{"formula": "tetragonal La2NiS4", "sg": "I4/mmm", "xc": "r²SCAN", "remark": "doubtful: it includes the strain energy of another functional's geometry", "formation energy [eV/atom]": -1.76}
{"formula": "rhombohedral Cd4HgSSe4", "sg": "R3m", "xc": "Stillinger-Weber (force field)", "remark": "without LO-TO splitting", "highest zone-center phonon frequency [cm-1]": 358}
{"formula": "tetragonal Zn2SO", "sg": "P4/mmm", "xc": "MACE-MPA-0 (machine-learned potential)", "bulk modulus [GPa]": 96}
{"formula": "monoclinic PtPdSe4", "sg": "P2_1/c", "case": "(010) facet, slab thickness = 8.9 Å", "xc": "GGA-PBEsol", "ionization energy [eV]": 4.78}
{"formula": "rhombohedral Ti2Pt2GeSi", "sg": "R3m", "xc": "r²SCAN", "mean electron effective mass [m_e]": 0.57}
{"formula": "tetragonal YScCu2", "sg": "P4/mmm", "xc": "r²SCAN", "density of states within about 0.4 eV of the Fermi level [states/eV per atom]": 0.660, "shear modulus (Hill average) [GPa]": 38.73, "Young's modulus (Hill average) [GPa]": 100.6, "energy of mixing from YCu and ScCu in the Pm-3m structure [meV/atom]": 32.20}
{"formula": "Sc6GaB2Al3N12", "sg": "P31m", "xc": "GGA-PBEsol", "density [g/cm³]": 3.663, "mean distance to the nearest neighbour [Å]": 1.864, "lattice constant a [Å]": 5.566, "lattice constant c [Å]": 10.31, "mean distance from Ga to its 4 nearest neighbours [Å]": 2.127, "mean distance from B to its 4 nearest neighbours [Å]": 1.732}
{"formula": "monoclinic Sn2SiGe3", "sg": "Cm", "xc": "GGA-PBEsol", "bulk modulus [GPa]": 61}
{"formula": "trigonal InGaNAs", "sg": "P3m1", "xc": "r²SCAN", "density of states within about 0.2 eV of the Fermi level [states/eV per atom]": 0.261}
{"formula": "In2Al2Se3Te3", "case": "sheet", "xc": "GGA-PBE", "remark": "doubtful", "ionization energy [eV]": 5.36}
{"formula": "monoclinic TiPtSe2Te2", "sg": "Pm", "xc": "optB88-vdW", "remark": "doubtful: it includes the strain energy of another functional's geometry", "formation energy [eV/atom]": -0.58}
{"formula": "ε-molybdenum trioxide", "case": "substitutional F on the O site (site 2 of 3), doped with 4.17% fluorine", "xc": "r2SCAN+rVV10", "remark": "doubtful: the moment doesn't fit the electron count, so bands are partly filled on this k-mesh", "net spin moment of the cell [μB]": 0.556, "largest spin moment on one atom [μB]": 0.062}
{"formula": "cubic Fe5ZnO8", "sg": "F-43m", "case": "neutral Fe vacancy (4-fold site), 28-atom simulation cell", "xc": "GGA-PBEsol", "spin polarisation near the Fermi level [%]": -58.95, "net spin moment of the cell [μB]": 13, "largest spin moment on one atom [μB]": 3.386}
{"formula": "AlCu", "sg": "P-1", "xc": "GGA-PBEsol", "lattice constant a [Å]": 4.060, "lattice constant b [Å]": 6.313, "lattice constant c [Å]": 6.323}
{"formula": "TiGeSi", "sg": "Fdd2", "case": "(100) surface, 3.7 Å film", "xc": "r²SCAN", "density of states within about 0.2 eV of the Fermi level [states/eV per atom]": 0.549}
{"formula": "rhombohedral ScInO3", "sg": "R32", "xc": "r²SCAN", "elastic constant C44 [GPa]": 75.75, "Poisson's ratio (Hill average)": 0.319, "longitudinal speed of sound in a polycrystal [km/s]": 7.104, "transverse speed of sound in a polycrystal [km/s]": 3.660, "elastic Debye temperature [K]": 529.4}
{"formula": "MgHf2O5", "sg": "Cmcm", "case": "(001) surface, 5.2 Å film", "xc": "GGA-PBE", "mean distance to the nearest neighbour [Å]": 1.936, "distance between the film's outermost nuclei [Å]": 4.378, "shortest distance between two atoms [Å]": 1.844}
{"formula": "orthorhombic ZrRuSi2", "sg": "Pmc2_1", "case": "(010) facet, slab thickness = 7.1 Å", "xc": "GGA-PBEsol", "work function [eV]": 3.02}
{"formula": "hexagonal YRu3B2", "sg": "P6/mmm", "case": "substitutional P on the B site, doped with 25% phosphorus", "xc": "revPBE", "density of states within about 0.4 eV of the Fermi level [states/eV per atom]": 0.567}
{"formula": "wurtzite InSb", "sg": "P63mc", "case": "(11-20) surface, 6.9 Å film", "xc": "GGA-PBEsol", "mean distance to the nearest neighbour [Å]": 2.813, "distance between the film's outermost nuclei [Å]": 5.120, "shortest distance between two atoms [Å]": 2.796}
{"formula": "YGa2", "sg": "P6/mmm", "xc": "GGA-PBEsol", "remark": "doubtful: it includes the strain energy of another functional's geometry", "formation energy [eV/atom]": -0.71, "experiment": "formation enthalpy -204.3 kJ/mol (powder, high-temperature direct synthesis calorimetry)"}
{"formula": "trigonal SnGe2SeTe2", "sg": "P3m1", "case": "(11-20) facet, slab thickness = 8.4 Å", "xc": "GGA-PBEsol", "ionization energy [eV]": 4.62}
{"formula": "orthorhombic ordered In0.5Ga0.5P", "sg": "Pmn2_1", "case": "(100) facet, slab thickness = 6.0 Å", "xc": "GGA-PBEsol", "mean distance to the nearest neighbour [Å]": 2.385, "distance between the film's outermost nuclei [Å]": 4.590, "shortest distance between two atoms [Å]": 2.314}
{"formula": "HfZrBr8", "sg": "P2", "xc": "rVV10", "remark": "doubtful", "hole mass (harmonic mean over directions) [m_e]": 1.213}